{"compound": "GaN₂Sc", "space_group": "R-3m, no. 166", "system": "+1% biaxial strain parallel to (0001), zero out-of-plane strain", "method": "HSE06 hybrid DFT", "calculated band gap Eg [eV]": 2.66}
{"compound": "CuMgN", "space_group": "F-43m, no. 216", "method": "DFT (PBE)", "calculated band gap Eg [eV]": 0.00}
{"compound": "MnCdTe2", "space_group": "R3m", "system": "at 1 GPa", "method": "DFT (PBEsol)", "remark": "not the ground state; doubtful: the gap is so narrow that the bands may be crossed or inverted", "calculated band gap Eg [eV]": 0.07, "experimental value": "MnCdTe2 (alloy, F-43m) at ambient pressure: band gap 2.1 eV (293 K, optical absorption edge)"}
{"compound": "GeO₆Si₂", "space_group": "C222, no. 21", "method": "mBJ", "calculated band gap Eg [eV]": 7.47}
{"compound": "HfGeO4", "space_group": "P-4m2", "method": "GW (G₀W₀@LDA)", "calculated band gap Eg [eV]": 2.51}
{"compound": "B2 AuZn", "space_group": "Pm-3m", "method": "rVV10", "calculated band gap Eg [eV]": 0.00, "experimental value": "band gap 0 eV (CsCl type, a metal, no gap)"}
{"compound": "S₅V₂", "space_group": "Pbam, no. 55", "system": "under an applied pressure of 1.5 GPa", "method": "DFT (PBE)", "calculated band gap Eg [eV]": 0.00}
{"compound": "Sr2RuO2S2", "space_group": "Imm2", "system": "+1.5% uniaxial strain along [001]", "method": "DFT (PBE)", "calculated band gap Eg [eV]": 0.00}
{"compound": "RuW₂", "space_group": "P-3m1, no. 164", "method": "LDA (VWN)", "calculated band gap Eg [eV]": 0.00}
{"compound": "O₄TiV", "space_group": "I-4m2, no. 119", "system": "ε = +3.6% along [001], all other strain components zero", "method": "HSE06 hybrid DFT", "calculated band gap Eg [eV]": 0.00}
{"compound": "TiSn3S7Se", "space_group": "P3m1", "system": "-1.5% uniaxial strain along [11-20]", "method": "HSE06 hybrid DFT", "calculated band gap Eg [eV]": 0.78}
{"compound": "ClRe₃S₄", "space_group": "P-1, no. 2", "method": "PBE+D3(BJ)", "calculated band gap Eg [eV]": 1.21}
{"compound": "HfN₂Ta", "space_group": "P-3m1, no. 164", "method": "rev-vdW-DF2", "calculated band gap Eg [eV]": 0.00}
{"compound": "CoGe", "space_group": "Pnma, no. 62", "method": "DFT (PBE)", "calculated band gap Eg [eV]": 0.00, "experimental value": "CoGe (P213): band gap 0 eV (metallic, no gap)"}
{"compound": "LaO₆SbTi₂", "space_group": "Cm, no. 8", "system": "under an applied pressure of 8 GPa", "method": "SCAN", "calculated band gap Eg [eV]": 0.00}
{"compound": "rutile TiO2", "space_group": "P42/mnm", "system": "+3% biaxial strain in the (100) plane", "method": "GFN1-xTB (tight binding)", "calculated band gap Eg [eV]": 1.37, "experimental value": "unstrained TiO2 (rutile, P42/mnm): band gap 3.0 eV (direct)"}